Simulation summary

* ZB indium monoarsenide, (001) biaxial strain, ε = +2%: PBE+D3 volume per atom 29.6 Å³/atom; vs observed: unstrained InAs (F-43m): volume 27.79 Å³/atom (diffraction)
* KYPt2Bi2 (Pmm2): PBE volume per atom 26.2 Å³/atom